Within DFT-HSE06, AgGaTe2 (I-42d) is found to have a calculated bandgap of 1.2 eV. When it is measured, the band gap is 1.32 eV (chalcopyrite, 300 K).
rock-salt yttrium monoarsenide (#225) was studied in revTPSS, where its calculated bandgap equals 0.0 eV.
Ni2ZnAl intermetallic (#225) was studied in DFT-r2SCAN, where its calculated bandgap equals 0.0 eV.
Ag2HgSe2 (C2/m) was studied in DFT-HSE06, where its calculated bandgap equals 1.2 eV.
Li2Si2O5 (LS2) (#60) was studied in DFT-HSE06, where its calculated bandgap equals 7.2 eV.
Within DFT-HSE06, SmScSe3 (Cmcm) (remark: 4f levels left out) is found to have a calculated bandgap of 0.9 eV.
Within r²SCANh, CuGa3As2Se2 (P-4m2) is found to have a calculated bandgap of 0.9 eV.
Within G0W0 with spin-orbit coupling, ordered Mg0.25Cd0.75S (#121) is found to have a calculated bandgap of 3.1 eV.
Within DD-RSH-CAM with spin-orbit coupling, Bi6TiO8(PO4)2 (#5) is found to have a calculated bandgap of 4.7 eV.
Within HSE06+D3, Sb2Se3 (diantimony triselenide) (#62) is found to have a calculated bandgap of 1.4 eV. Experiment gives Sb2Se3 (Pnma) a band gap of 1.15 eV.
Within DFT-HSE06, ordered Cd0.5Zn0.5Te0.25Se0.75 (#5) is found to have a calculated bandgap of 1.7 eV.
Bi2O2(C4O4) (C2/m) was studied in DFT-HSE06, where its calculated bandgap equals 2.9 eV.
GaSiTe (R-3m) (start: r²SCAN) was studied in GW (G₀W₀@r²SCAN), where its calculated bandgap equals 1.5 eV.
Ga2Ti2O7 (gallium titanium oxide) (#2) was studied in DFT-HSE06, where its calculated bandgap equals 4.5 eV.
Within DFT-HSE06, Gd2Ti2O5Te2 (#139) is found to have a calculated bandgap of 0.3 eV.
Within DFT-r2SCAN, Ca2Pd2Ge (Fdd2) is found to have a calculated bandgap of 0.0 eV.
double perovskite Ba2ScTaO6 was studied in DFT-r2SCAN, where its calculated bandgap equals 3.6 eV. As measured, Ba2ScTaO6 (Fm-3m) has a band gap of 4.66 eV (powder, diffuse reflectance).
Within DFT-r2SCAN, NiAs2O4 (P42/mbc) is found to have a calculated bandgap of 2.5 eV.
MgHf3N4 (C2/m) was studied in DFT-r2SCAN, where its calculated bandgap equals 0.0 eV.
Within DFT-HSE06, GeNb2O6 (#15) is found to have a calculated bandgap of 2.7 eV.
Within DFT-HSE06, BaSrMgO3 (barium strontium magnesium oxide) (#15) is found to have a calculated bandgap of 5.1 eV.
Within DFT-HSE06, ordered Mg0.25Hg0.75Te (#215) is found to have a calculated bandgap of 0.7 eV.
Within DFT-HSE06, MgBeSe2 (Pna21) is found to have a calculated bandgap of 4.1 eV.
Within G0W0 with spin-orbit coupling, Sr3Ga3TaSi2O14 (strontium tantalum gallium silicate) (#150) is found to have a calculated bandgap of 6.7 eV.
Within DFT-r2SCAN, NaTa3N5 (C2/m) (no spin) is found to have a calculated bandgap of 0.0 eV.
ordered Mg0.5Zn0.5Te0.5Se0.5 (#160) was studied in DD-RSH-CAM with spin-orbit coupling, where its calculated bandgap equals 2.8 eV.
Within r²SCAN+rVV10, Ca3BiO (calcium bismuth oxide) (#221) is found to have a calculated bandgap of 0.0 eV.
Ba3As2P (P-62m) was studied in DFT-HSE06, where its calculated bandgap equals 1.0 eV.
Zn2SiO4 (zinc orthosilicate) (#122) was studied in TASK, where its calculated bandgap equals 4.6 eV. When Zn2SiO4 (willemite, R-3) is measured, the band gap is 5.4 eV.
Within DFT-HSE06, ordered MgTe0.25Se0.5S0.25 (#115) is found to have a calculated bandgap of 2.8 eV.
CaTi2O5 (calcium titanium oxide) (#59) was studied in DFT-HSE06, where its calculated bandgap equals 4.9 eV.
Within DFT-HSE06, Ca3Ti2O7 (Cmcm) is found to have a calculated bandgap of 3.8 eV. In the lab, Ca3Ti2O7 (Cmc21) shows a band gap of 3.94 eV (single crystal, 300 K, optical absorption).